Simulation summary

Ba3HfNb2O9 (space group P4/mmm), at 3 GPa; DFT-PBEsol; volume: 13.6 Å³/atom
RuVO4 (space group Cmmm), -0.5% biaxial strain in the (001) plane; SevenNet-0 (machine-learned potential) (remark: doubtful: it relaxed to a cell whose proportions differ from the given one's by over 8%); volume: 10.5 Å³/atom
TaNbW2 (space group C2/m), C2/m site ordering, fraction of unlike pairs = 67%; DFT-PBEsol; formation energy: -0.07 eV/atom
SrAl2SnO6 (space group P4/mmm); DFT (r2SCAN); formation energy: -2.49 eV/atom
Pb2HfSnO6 (space group P4/mmm); DFT-PBEsol (remark: doubtful); hole mass (harmonic mean over directions): 1.751 m_e
NaAgO (space group F-43m), (001) biaxial strain, ε = -2%; DFT-PBEsol; calculated band gap: 0.00 eV
AlB2-type MoB2; DFT-PBE; volume: 8.9 Å³/atom; vs measured: volume = 8.36 Å³/atom (diffraction)
ScGa2Al3N6 (space group Cm); DFT-PBEsol; lattice constant a: 11.61 Å; lattice constant b: 3.198 Å; lattice constant c: 7.571 Å; density: 4.259 g/cm³; mean distance to the nearest neighbour: 1.913 Å; β of the conventional cell: 104.2 °
VW2NbS8 (space group Pmm2), ε_[100] = -1%, uniaxial; PBE+D3(BJ); net magnetic moment: 0.11 μB/atom
TiTaAlC (space group P-3m1); DFT-PBE; density of states within about 0.2 eV of the Fermi level: 0.267 states/eV per atom
TeSnO4 (space group Cmmm); SevenNet-l3i5 (machine-learned potential); lowest optical phonon at the zone centre (negative if imaginary): -116.5 cm⁻¹
Hf2SnPtS8 (space group P2/m); r2SCAN+rVV10; calculated smallest direct gap: 1.008 eV
SrMnOS (space group R3m), pressurized to 4 GPa; DFT-PBE; net magnetic moment: 1.25 μB/atom
Na3Cl2Br (space group I4/mmm), (110) biaxial strain, ε = +3%; SevenNet-0 (machine-learned potential); energy relative to the unstrained cell: 5.822 meV/atom; mean in-plane stress, positive in tension: 1.173 GPa
ScTiN2 (space group P3m1); AM05; calculated band gap: 0.00 eV
FeSi (space group P213), on the lattice of RuSi; SCAN; calculated band gap: 0.00 eV; vs measured: unstrained FeSi (B20, P213): band gap = 0.06 eV (approximate value)